BaZn2GaP (I4mm), neutral P vacancy, 25-atom cell, from the pure elements; PET-OMAD-S (machine-learned potential); energy of formation: 1.99 eV
half-Heusler TaIrGe, Pt dopant on an Ir site, 1 in 8; r2SCAN; calculated width of the largest electronic gap close to EF: 1.157 eV; calculated electronic gap between occupied and empty levels: 0.000 eV [experiment: undoped TaIrGe (cubic half-Heusler (LiAlSi-type), F-43m): band gap 1.64 eV (ceramic, 300 K, UV-vis diffuse reflectance)]
W2MoS6 (P1), As dopant on a S site (site 5 of 6), 1 in 24; mTASK; calculated width of the largest electronic gap close to EF: 1.104 eV; calculated electronic gap between occupied and empty levels: 0.000 eV
TaS2H (R3m), I dopant on a S site (site 1 of 2), 1 in 14; r2SCAN+D3(BJ); substitutional energy: 2.28 eV